DFT results

A neutral tin-on-sulfur antisite (Sn_S) in kesterite CZTS (32-atom cell, from the pure elements) was studied in GGA-PBEsol (remark: doubtful: it includes the strain energy of another functional's geometry), where its defect formation energy equals 2.01 eV.
Within GGA-PBEsol, a neutral missing iron atom (v_Fe) in FeNiB2 [Amm2] (24-atom cell) is found to have a mean outward shift of the defect site's first shell of neighbours of -0.001 Å and a largest shift of a host atom of 0.094 Å.
A sheet of 3R-MoS2 [R3m] (2 layers) was studied in r2SCAN+D3(BJ), where its mean distance to the nearest neighbour equals 2.401 Å, its height between the outermost atoms equals 9.284 Å and its mean spacing of the layers equals 6.175 Å.
Within HSE06@PBE, trirutile-type magnesium tantalate (001) (9.2 Å film) is found to have a theoretical smallest direct gap of 4.596 eV. In the lab, bulk MgTa2O6 (P42/mnm) shows a band gap of 4.28 eV (absorption edge in optical transmission).
Sc2Ge2Se5 [P-3m1] was studied in r²SCAN (remark: doubtful: it includes the strain energy of another functional's geometry), where its energy of formation equals -1.10 eV/atom.
Pb2HfSnO6 [Amm2] was studied in MACE-MPA-0 (machine-learned potential), where its volume equals 14.4 Å³/atom.
The (110) surface of NiFe [P4mm] (7.1 Å film) was studied in RPBE, where its work function equals 3.93 eV.
Within rSCAN, Pb5S4Se (010) [C2/m] (6.4 Å film) (remark: doubtful: it includes the strain energy of another functional's geometry) is found to have a surface energy of 0.58 J/m2.
2H-tin disulfide was studied in DFT-LDA, where its theoretical smallest direct gap equals 1.445 eV. As measured, SnS2 (P-3m1) has a smallest direct gap of 2.88 eV (optical measurement).
A neutral native fluorine interstitial (F_i) in calcium fluoride (CaF2) [I4/mmm] (under +1.5% of biaxial strain in the (001) plane, 24-atom cell) was studied in GGA-PBEsol, where its net spin moment of the cell equals 1 μB and its largest spin moment on one atom equals 0.424 μB.
A (10-10) film of Pd3PtTe4 (about 7 Å thick, with S for the outermost Te) was studied in GGA-PBEsol (remark: doubtful), where its density of states within about 0.2 eV of the Fermi level equals 0.733 states/eV per atom.
A neutral lead-on-phosphorus antisite (Pb_P) in PbCdPF [P4/nmm] (32-atom cell) was studied in HSEsol, where its theoretical gap between filled and empty levels equals 0.000 eV and its largest spin moment on one atom equals 0.174 μB.
rutile tin dioxide (001) (6.5 Å film) was studied in HSE06@PBE, where its theoretical smallest direct gap equals 2.210 eV. Experimentally, bulk SnO2 (rutile, P42/mnm) has a band gap of 3.59 eV (direct forbidden).
Within PW91, Ta4Zn5 [I4/mmm] is found to have a density of states within about 0.4 eV of the Fermi level of 0.501 states/eV per atom.
Within GGA-PBE, TaNbO5 (010) [Cm] (3.8 Å film) is found to have an electron affinity of 3.95 eV.
Within MACE-MPA-0 (machine-learned potential), YInTeSe (11-20) [R3m] (8.4 Å film) is found to have a surface energy of 0.48 J/m2.
In4AlAs5 (100) [I-4m2] (6.4 Å film) was studied in GGA-PBEsol, where its theoretical smallest direct gap equals 0.730 eV.
magnesium silicon nitride (MgSiN2) [R-3m] was studied in MS2, where its theoretical band gap equals 4.89 eV. Experiment gives MgSiN2 (wurtzite-type superstructure, orthorhombic, Pna21) a band gap of 5.6 eV (powder, X-ray absorption and emission spectroscopy).
Lu4IrCuZn2 [R-3m] was studied in r²SCAN, where its theoretical band gap equals 0.00 eV.
Ti2Mo2CN3 (100) [Imm2] (7.2 Å film) was studied in DFT-LDA, where its work function equals 4.13 eV.
A 2D sheet of chromium(III) oxychloride (CrOCl) was studied in HSE, where its ionization energy equals 7.42 eV.
Within GGA-PBEsol, a neutral missing platinum atom (v_Pt) in PtInGa [F-43m] (24-atom cell) is found to have a mean outward shift of the defect site's first shell of neighbours of -0.093 Å and a largest shift of a host atom of 0.293 Å.
Within r2SCAN+D3(BJ)-ATM, the (100) surface of BaZrO3 [I4/mcm] (6.0 Å film) is found to have a theoretical smallest direct gap of 4.163 eV. As measured, bulk BaZrO3 (cubic perovskite, Pm-3m) has a smallest direct gap of 4.86 eV (UV-visible transmittance).
Within r2SCAN+rVV10, TiWC2 (11-20) [R-3m] (6.0 Å film) is found to have a density of states within about 0.2 eV of the Fermi level of 0.393 states/eV per atom.
Within revPBE+D3, zinc-blende ZnS (remark: doubtful: it includes the strain energy of another functional's geometry) is found to have an energy of formation of -0.92 eV/atom. In experiments on ZnS (F-43m), the formation enthalpy is -206 kJ/mol (sphalerite, 298 K).
Within optB88-vdW, a (110) film of NbO (about 8 Å thick) is found to have a density of states within about 0.2 eV of the Fermi level of 0.707 states/eV per atom.
Within GGA-PBE, phenacite-type germanium nitride (0001) (7.7 Å film) (remark: doubtful: it includes the strain energy of another functional's geometry) is found to have a surface energy of 1.93 J/m2.
Within GGA-PBE, a neutral C vacancy (site 4 of 5) in SnSi4C5 [P3m1] (30-atom cell) is found to have a mean outward shift of the defect site's first shell of neighbours of -0.015 Å and a largest shift of a host atom of 0.181 Å.
Within HSE06@PBE, the (001) surface plane of calcium tungstate (CaWO4) [I4_1/a] (5.8 Å film) is found to have an ionization energy of 8.78 eV.
Within GGA-PBEsol, Ti2SnN3Br (110) [P4/mmm] (10.8 Å film) is found to have a surface energy of -0.14 J/m2.
Na2AgAl3O6 [C2/m] was studied in GGA-PBE, where its energy of formation equals -2.28 eV/atom.
Within r²SCAN, the (010) surface of WMoSi4 [P21/m] (4.6 Å film) is found to have a density of states within about 0.2 eV of the Fermi level of 0.556 states/eV per atom.